Simulation summary

1. rhombohedral In5Ga2AsSb6 (space group R3m, rhombohedral): PET-OMat-S (machine-learned potential) cell volume per atom 33.7 Å3/atom
2. Sc4C3 (space group I-43d): r²SCAN cell volume per atom 13.4 Å3/atom
3. trigonal CuInNiSn2 (space group P3m1, trigonal): PBEsol cell volume per atom 19.0 Å3/atom
4. trigonal Cd3Zn3Se5Te (space group P3m1, trigonal): Stillinger-Weber (force field) cell volume per atom 26.0 Å3/atom
5. SiC2N4 (space group Pn-3m), +1.2% biaxial strain in the (111) plane: r2SCAN+rVV10 cell volume per atom 20.6 Å3/atom
6. Ba4SbTe2I (space group Fmmm): PBEsol (remark: doubtful: it relaxed to a cell whose proportions differ from the given one's by over 8%) cell volume per atom 42.3 Å3/atom
7. rhombohedral VFe4AlSi2 (space group R3m, rhombohedral), -0.8% uniaxial strain along [0001]: PBEsol cell volume per atom 10.7 Å3/atom
8. rhombohedral Pb4GeS4Se (space group R3m, rhombohedral): PET-OMat-S (machine-learned potential) cell volume per atom 26.4 Å3/atom
9. rhombohedral HgIn4P4Se (space group R3m, rhombohedral): PBEsol cell volume per atom 26.0 Å3/atom
10. monoclinic Sr5N2Se2 (space group C2/m, monoclinic), -3% biaxial strain in the (001) plane: MACE-MPA-0 (machine-learned potential) cell volume per atom 26.2 Å3/atom
11. monoclinic ScGaN2 (space group Cm, monoclinic): LAK cell volume per atom 10.8 Å3/atom
12. cubic CaSiO3 perovskite (space group Pm-3m): PBEsol cell volume per atom 9.1 Å3/atom [observed: CaSiO3 (P-1): volume 13.23 Å³/atom (diffraction)]